Benchmark for Ag3SnP7 (P21/m)

Lattice thermal conductivity at 300 K. Experiment gives 1.5 W/(m K) (thermal conductivity, polycrystal, 295 K, less the electrons' part, lattice part of the measured thermal conductivity). Calculations give 2.71 W/(m K) with Boltzmann equation in the hybrid HSE06, by the Boltzmann equation in HSE06 and 2.9 W/(m K) with DFT-r2SCAN.

Volume. Experiment gives 19.82 Å³/atom (diffraction). Calculations give 20.58 Å³/atom with PET-OMat-S (machine-learned potential), 20.07 Å³/atom with DFT-r2SCAN, 20.59 Å³/atom with MACE-MPA-0 (machine-learned potential), 19.04 Å³/atom with DFT (LDA), 19.45 Å³/atom with DFT-PBEsol and 20.18 Å³/atom with PET-MAD-S 1.6 (machine-learned potential).